Computed values

compound, symmetry, case, functional, remark, result, measured
K₃YF₆, "P2₁/c, #14", -, r2SCAN+rVV10, -, volume 18.1 Å³/atom, -
chalcopyrite CdSnP₂, -, -, HSE06 hybrid DFT, -, unit cell dimension a 5.933 Å; lattice constant c 11.585 Å, "a = 5.9, c = 11.518 Å (chalcopyrite, 298 K)"
fcc Pb, -, -, LAK, -, volume 35.2 Å³/atom, volume 30.33 Å³/atom (diffraction)
B11 TiAu, P4/nmm, on the r2SCAN structure, RPA, from hcp Ti, enthalpy of formation -0.44 eV per atom, -
TiAu2, I4/mmm, -, revPBE, -, enthalpy of formation -0.44 eV per atom, -
CaZn₂N₂, "P3̄m1, #164", r2SCAN-optimized structure, CAM-B3LYP, -, theoretical band gap Eg 4.79 eV, "band gap 1.9 eV (crystalline CaZn2N2, powder, 300 K, optical absorption)"
KNb3O8, Cmcm, -, rVV10, without LO-TO splitting, maximum zone-center phonon frequency (no LO-TO splitting) 949 cm^-1, -
baddeleyite (ZrO₂), -, -, HSE06+D3, -, C33 227 GPa; C44 100 GPa; C66 143 GPa, -
smithsonite (ZnCO₃), -, -, RPBE, -, C33 127 GPa; C44 27.3 GPa; C66 48.0 GPa, -
zinc-blende CuCl, -, -, optB88-vdW, -, volume 19.8 Å³/atom, volume 19.90 Å³/atom (diffraction)
α-Ta₂C, "P3̄m1, #164", -, HSE06 hybrid DFT, -, volume 13.7 Å³/atom, "volume 13.77 Å³/atom (293 K, diffraction)"
Ti3AlC2, P63/mmc, -, BEEF-vdW, without LO-TO splitting, maximum zone-center phonon frequency (no LO-TO splitting) 654 cm^-1, highest zone-centre phonon 663 cm⁻¹ (by Raman scattering)
Ba₃Gd₂P₄S₁₆, "Pbcn, #60", -, r2SCANh, -, "theoretical smallest direct band-gap energy Eg,dir 3.40 eV", -
MnIrSn, "F4̄3m, #216", -, r2SCAN+D4, -, volume 19.1 Å³/atom, volume 19.69 Å³/atom (diffraction)
CaTaO₂N, "Pmc2₁, #26", r2SCAN-optimized structure, PBE0, -, "theoretical smallest direct band-gap energy Eg,dir 3.45 eV", "CaTaO2N (perovskite, Pnma): band gap 2.4 eV"
AuTeI, P21/c, -, r2SCAN meta-GGA, -, atomization energy per atom 2.47 eV per atom, -